Computed values

We ran HSE06 on a (101) slab of B₂W₃ (space group P4/mbm) (slab thickness = 8.4 Å) and found that its vacuum work function is 4.19 eV.
We ran PBEsol on In₃La₁₂Mg (space group P4/mmm) and found that its enthalpy of formation is -0.25 eV/atom.
When a (100) slab of Ga₂Ni₂Sr (space group I4/mmm) (slab thickness = 12.4 Å) is calculated with SevenNet-0 (machine-learned potential), the surface energy is 0.80 J/m^2.
We ran r²SCAN on a Sn_Nb center (site 2 of 4) in IrNb₆W (space group Amm2) (8.33% Sn-doped) and found that its unit-cell edge length a is 4.566 Å, its unit cell dimension b is 6.603 Å, its cell length c is 9.181 Å, its average distance from the dopant site to its 8 nearest neighbors is 2.880 Å and its relative change in mean atomic volume is 1.454 %.
We ran PBEsol+D3 on a Sn_Ge center in Ba₂Ge₃Mg₆ (space group P31m) (1/9 substitution) (remark: doubtful: it includes the strain energy of another functional's geometry) and found that its substitution energy E_sub is -0.02 eV.
We ran SevenNet-0 (machine-learned potential) on Mn₂Pt₃Ti (space group Cmmm) (remark: not the ground state; doubtful: it relaxed to a cell whose proportions differ from the given one's by over 8%) and found that its enthalpy of formation is -0.61 eV/atom.
Measurements on Al2Ru (Fddd) find a band gap of 0.3 eV (polycrystal, 95% dense, Arrhenius fit of resistivity above 500 K). We ran HISS on TiSi2-type Al₂Ru (remark: doubtful: the step to a band edge, which was taken from another method's bands, may not hold here) and found that its calculated largest gap near EF is 0.757 eV and its calculated energy of the lowest unoccupied state relative to the highest occupied state is 0.757 eV.
When barium metatantalate (space group P3̄1m) is calculated with PBEsol, the C13 is 52.20 GPa, the C33 is 93.34 GPa, the C44 is 30.85 GPa, the polycrystalline Poisson's ratio ν (Hill average) is 0.324, the longitudinal wave speed cL in a polycrystal is 4.540 km/s and the transverse wave speed cT in a polycrystalline solid is 2.317 km/s.
When a neutral Oᵢ center in FePd₉Sn₂ (space group P4/mmm) (24 atoms/cell) is calculated with PBEsol, the largest displacement of a host atom is 0.268 Å.
We ran HISS on holmium sesquioxide (space group P3̄m1) (remark: not the ground state) and found that its max. atomic spin moment ms is 3.938 μ_B.
When Au₂BaSe₄Si (space group I222) is calculated with r²SCAN, the unit-cell edge length a is 6.610 Å, the unit cell dimension b is 8.090 Å and the cell length c is 8.332 Å.
We ran HSE06 on a neutral N interstitial in MgIn5Se8 (space group I-4m2) (28-atom cell, from the pure elements) (remark: doubtful: it includes the strain energy of another functional's geometry) and found that its formation energy E_f is 2.29 eV.
We ran optPBE-vdW on a Cd_Mg center in As₂LaMgNi₂ (space group C2/m) (1/4 substitution) (remark: doubtful: it includes the strain energy of another functional's geometry) and found that its substitution energy E_sub is 1.39 eV.
We ran vdW-DF2 on a neutral S vacancy (site 1 of 3) in TiPtS3Se (space group Cm) (36-atom cell, from the pure elements) (remark: doubtful: it includes the strain energy of another functional's geometry) and found that its formation energy E_f is 1.15 eV.
We ran r²SCAN on a (001) slab of Pb₂STe (space group C2/m) (slab thickness = 14.3 Å) and found that its valence band maximum below the vacuum level is 4.20 eV.
When LiNbO₆Sc₂ (space group R3) is calculated with r2SCAN+rVV10, the calculated largest gap near EF is 4.379 eV and the calculated energy of the lowest unoccupied state relative to the highest occupied state is 4.379 eV.
We ran HSE06 on Cd₃STe₂ (space group Imm2) and found that its calculated Eg is 1.36 eV.
When a (110) slab of AuNb₂V (space group P4/mmm) (slab thickness = 6.8 Å) is calculated with CHGNet 0.3.0 (machine-learned potential), the surface energy is 1.39 J/m^2.
When a neutral V_Al center in johachidolite (AlB₃CaO₇) (48 atoms/cell) is calculated with HSE06, the calculated largest gap near EF is 4.520 eV, the calculated energy of the lowest unoccupied state relative to the highest occupied state is 0.000 eV, the net spin magnetic moment per cell is 3 μ_B and the max. atomic spin moment ms is 0.616 μ_B.
We ran PBEsol on a Rb_Cs center in Cs₂F₆KNi (space group Fm3̄m) (1/8 substitution) and found that its electronic DOS in a window of about ±0.4 eV centered on the Fermi energy is 0.287 states/eV per atom, its spin polarization near the Fermi level is 93.85 %, its net spin magnetic moment per cell is 4 μ_B and its max. atomic spin moment ms is 0.790 μ_B.
When Cu5Al4 (space group I4/mmm) is calculated with EAM (force field), the volume per atom is 12.6 A^3/atom.
We ran HSE06 on an As_Te center (next to 3 Ba, 2 Ca and 1 Sr) in Ba₂CaSrTe₄ (space group P2/m) (12.5% As-doped) and found that its calculated largest gap near EF is 0.841 eV, its calculated energy of the lowest unoccupied state relative to the highest occupied state is 0.599 eV, its net spin magnetic moment per cell is 1 μ_B and its max. atomic spin moment ms is 0.621 μ_B.
We ran r²SCAN on Ti3IrRhIn3 (space group P3) and found that its electronic DOS in a window of about ±0.4 eV centered on the Fermi energy is 0.530 states/eV per atom.
We ran HSE06 on a (110) slab of AlCoCuTa (space group P4mm) (slab thickness = 8.0 Å) and found that its vacuum work function is 4.44 eV.
We ran r²SCAN on a neutral V_Cu center (6-fold site) in Al₂Cu₉Sc (space group C2/m) (36 atoms per supercell, pure elements as reference) and found that its formation energy E_f is 0.40 eV.
In the lab, BaMn2Bi2 (I4/mmm) shows an ordered moment of 3.83 μB (ThCr2Si2-type, single crystal, for Mn, 4 K, single-crystal neutron diffraction). We ran r2SCAN+rVV10 on BaMn2Bi2 (space group I4/mmm) (remark: not the ground state) and found that its electronic DOS in a window of about ±0.4 eV centered on the Fermi energy is 0.537 states/eV per atom, its spin polarization near the Fermi level is -43.97 % and its max. atomic spin moment ms is 4.514 μ_B.
We ran HSE06 on a (010) surface slab of Mo₂TaW (thickness: approx. 9 Å, indexing: ordered cell) and found that its calculated Eg is 0.00 eV.
When Ge substituting for C in Nb2GaC MAX phase (space group P63/mmc) (1 in 8) is calculated with PBEsol, the electronic DOS in a window of about ±0.4 eV centered on the Fermi energy is 0.446 states/eV per atom.
We ran PBEsol on a (010) slab of C₂TiZr₂ (space group C2/m) (slab thickness = 9.3 Å) and found that its vacuum work function is 3.72 eV.
When an Au_Cu center in Al₂CuNi (space group Fm3̄m) (1/8 substitution) is calculated with PBEsol, the electronic DOS in a window of about ±0.4 eV centered on the Fermi energy is 0.239 states/eV per atom.
When a (112̄0) slab of Eu₂IP (space group R3̄m) (slab thickness = 4.3 Å) is calculated with HISS, the net magnetic moment μ is 3.50 Bohr magnetons per atom.
When a (001) slab of MoNi₂ (space group Cmcm) (slab thickness = 4.2 Å) is calculated with PBEsol+DMFT, the largest long-lived d-shell local moment in the paramagnetic state is 0.165 μ_B, the instantaneous d-shell moment (maximum over sites) is 1.835 μ_B and the m*/m_band is 1.425.